OFR2 gives Ti3Au (space group P4/mmm) a volume of 17 Å³/atom. In the lab, Ti3Au (Pm-3m) shows a volume of 17.83 Å³/atom (diffraction).

DFT (PBEsol) gives ordered Mg<sub>0.5</sub>Zn<sub>0.5</sub>S (space group No. 6) a volume of 21 Å³/atom.

mBEEF gives Ta<sub>2</sub>W<sub>3</sub> (space group No. 139) a volume of 16 Å³/atom.

DFT (r2SCAN) predicts that ordered Mg<sub>0.25</sub>Cd<sub>0.75</sub>S<sub>0.5</sub>Se<sub>0.5</sub> (space group No. 160) has a volume of 21 Å³/atom.